Calculated properties

r2SCAN meta-GGA gives Ga3Al2N4P (R3m) a volume of 12.5 Å³ per atom.
r2SCAN meta-GGA predicts that PbCdSn₂TeSe₃ (Pmm2, orthorhombic) has an energy relative to the Pmmm order of 2.847 meV/atom.
PET-OMAD-S (machine-learned potential) predicts that Ti₂MoWAg₆Al₆ (Fmmm, orthorhombic) (-1.2% [010] uniaxial strain) has a volume of 15.9 Å³ per atom.
DFT (PBEsol) gives Ca2CrO4 (I4/mmm) (+1.5% shear strain between [110] and [001]) a magnetic moment of 0.26 μB per atom.
MACE-MPA-0 (machine-learned potential) gives Sr₂Nb₃O₈ (C2/m, monoclinic) a shear modulus (Hill average) of 32.36 GPa, a Young's modulus (Hill average) of 87.94 GPa, a Poisson's ratio (Hill average) of 0.359, a longitudinal speed of sound in a polycrystal of 5.395 km/s, a transverse speed of sound in a polycrystal of 2.531 km/s and an elastic Debye temperature of 346.1 K.
PBEsol+DMFT gives Mn3Fe2Co2 (Fmmm) (at 6 GPa) a calculated band gap of 0.00 eV.
DD-PBE0 predicts that CSe₂ (Cmce, orthorhombic) (under an applied pressure of 0.5 GPa) has a calculated smallest direct gap of 3.276 eV.
GW (G0W0@HSE06) gives Ag₃GeF₇ (R3m, rhombohedral) (-3% [112̄0] uniaxial strain) a calculated band gap of 3.92 eV.
DFT (PBEsol) gives Sb6MoO12 (R-3) an electron effective mass of 0.97 electron masses.
HSE06 hybrid DFT predicts that SrCd₆ZnAg₃ (Amm2, orthorhombic) (under an applied pressure of 4 GPa) has a density of states within about 0.4 eV of the Fermi level of 0.346 states/eV per atom.
HSE06 hybrid DFT predicts that In₂Hf₂O₇ (C2/m, monoclinic) (constrained to the Ga₂Hf₂O₇ lattice) has a mean distance to the nearest neighbour of 1.988 Å and a mean distance from the In site to its 4 nearest neighbours of 2.039 Å.
PET-OMat-S (machine-learned potential) gives Rh4NiCu5 (P3m1) (-0.5% biaxial strain in the (0001) plane) a volume of 12.8 Å³ per atom.
r2SCAN meta-GGA gives Hf₄Ni₃ (P6/mmm, hexagonal) a density of 13.01 g/cm³, a mean distance to the nearest neighbour of 2.634 Å, a lattice constant a of 4.998 Å, a lattice constant c of 5.252 Å and a mean distance from the Hf site to its first shell of neighbours of 2.997 Å.
HSE06 hybrid DFT gives zircon-type ScVO₄ (I4₁/amd, tetragonal) a volume of 11.7 Å³ per atom. In experiments on it, the volume is 11.79 Å³/atom (296 K, diffraction).
DFT (PBEsol) gives HfRhGa (P6̄2m, hexagonal) an elastic constant C11 of 263.2 GPa, an elastic constant C12 of 132.0 GPa, an elastic constant C13 of 165.5 GPa, an elastic constant C33 of 136.4 GPa and an elastic constant C44 of 83.47 GPa.
PET-OMat-S (machine-learned potential) gives SnZn2SeTe2 (P3m1) (remark: without LO-TO splitting) a highest zone-center phonon of 191 cm⁻¹.
MACE-MPA-0 (machine-learned potential) gives Cu₂InAlO₄ (P2/m, monoclinic) a lowest optical phonon at the zone centre (negative if imaginary) of 91.03 cm⁻¹.
DFT-LDA gives Ag₁₂Al₅Sn (P6̄2m, hexagonal) a calculated band gap of 0.00 eV.
r2SCAN+rVV10 predicts that alpha-TiCl₃ has a density of 2.854 g/cm³, a mean distance to the nearest neighbour of 2.412 Å, a lattice constant a of 5.969 Å, a lattice constant c of 17.45 Å and a mean distance from the Ti site to its 6 nearest neighbours of 2.412 Å. As measured, it has a density of 2.66 g/cm³ (α, 293 K, pycnometry) and a = 6.122, c = 17.5 Å (α, X-ray diffraction).
mBJ predicts that CaBi₂O₆ (P3̄1m, trigonal) ((101̄0) plane strained biaxially by +1%, remaining dimensions unchanged) has a calculated smallest direct gap of 2.737 eV.
r2SCAN+rVV10 predicts that C₂₂H₂₄S₂ (P1̄, triclinic) (under an applied pressure of 3 GPa) has a volume of 7.8 Å³ per atom. In the lab, C22H24S2 (P-1) at ambient pressure shows a volume of 9.79 Å³/atom (300 K, diffraction).
HSE06 hybrid DFT gives Ti₃MoRu₃Co (P4mm, tetragonal) ((100) plane strained biaxially by +3%, remaining dimensions unchanged) (remark: doubtful) an energy relative to the unstrained cell of 40.51 meV/atom and a mean in-plane stress, positive in tension of 14.32 GPa.
HSE06 hybrid DFT gives Pb₆S₅Se (C2/m, monoclinic) (-0.8% [100] uniaxial strain) a calculated smallest direct gap of 0.866 eV, an energy relative to the unstrained cell of 0.387 meV/atom and a uniaxial stress, positive in tension of -0.531 GPa.
DFT (PBEsol) predicts that Fe₂Ni₃Cu (P4/mmm, tetragonal) has a magnetic moment of 1.10 μB per atom.
PET-OMat-S (machine-learned potential) predicts that MgZrAg (P4/nmm, tetragonal) has a volume of 20.8 Å³ per atom.
DFT (PBEsol) predicts that AgTaNbSb3 (I212121) has a density of states within about 0.4 eV of the Fermi level of 0.528 states/eV per atom.
DFT (PBEsol) gives Al₅GaSb₅As (P1, triclinic) a calculated band gap of 0.83 eV.
PET-OMat-S (machine-learned potential) predicts that Nb2Mn3Al (P4/mmm) has a volume of 14.0 Å³ per atom.
SOGGA gives MnRhTe (F4̄3m, cubic) a bulk modulus of 135 GPa.
DFT (PBEsol) predicts that CaK₂Se₂ (P3̄m1, trigonal) (biaxial ε_∥ = +0.8%, (101̄0) plane) has an electron effective mass of 0.25 electron masses.
r2SCAN+D3(BJ) gives C₅₂H₃₂N₆ (P1̄, triclinic) (remark: doubtful: the cell isn't fully relaxed) a volume of 10.1 Å³ per atom. Measurements on C52H32N6 (P-1) find a volume of 10.63 Å³/atom (295 K, diffraction).
optB88-vdW gives Ga4AlP5 (I-4m2) a volume of 20.8 Å³ per atom.